First-principles data

With r²SCAN+rVV10, we obtain for tin hypothiodiphosphate (Sn2P2S6) [P21/c] a volume of 23.0 A^3/atom. Experimentally, it has a volume of 22.66 Å³/atom (diffraction).